Ag3C3N3TeS2 (space group Cm) by PBEsol+D3(BJ) (remark: doubtful: it includes the strain energy of another functional's geometry) -> energy of formation 0.4 eV/atom
titanium(IV) selenide (space group Pbcn), under biaxial strain of -1.6% in the (001) plane by GFN1-xTB (tight binding) (remark: doubtful: it relaxed to a cell whose proportions differ from the given one's by over 8%) -> volume 19 Å³/atom; vs experimental value: unstrained TiSe2 (P-3m1): volume 21.60 Å³/atom (diffraction)